First-principles data

formula & space group & case & theory & average volume per atom [Å³ per atom] & experiment \\
\hline
ZrOS & P213 & - & PBEsol & 15.3 & volume = 15.40 Å³/atom (diffraction) \\
wurtzite aluminum nitride & - & -1.5% uniaxial strain parallel to [11$\bar{2}$0] & PET-OMAD-S (machine-learned potential) & 10.4 & unstrained AlN (P63mc): volume = 10.43 Å³/atom (diffraction) \\
tetragonal LaC2 & I4/mmm & - & PET-OMat-S (machine-learned potential) & 17.1 & volume = 16.95 Å³/atom (diffraction) \\
tetragonal intermetallic Ti$_{2}$CuAl & P4/mmm, No. 123 & - & vdW-DF & 15.8 & - \\
zinc-blende AlAs & F-43m & +1.5% uniaxial strain along [001] & SevenNet-0 (machine-learned potential) & 23.6 & unstrained AlAs (F-43m): volume = 22.67 Å³/atom (diffraction) \\
trigonal ordered Sc$_{0.5}$Ga$_{0.5}$N & P3m1, No. 156 & at 5 GPa & PBEsol & 12.4 & - \\
trigonal TiRuCN & P3m1, No. 156 & - & r2SCAN & 10.1 & - \\
NiAs-type nickel(II) telluride & P6$_{3}$/mmc, No. 194 & - & r2SCAN & 18.3 & volume = 18.45 Å³/atom (diffraction) \\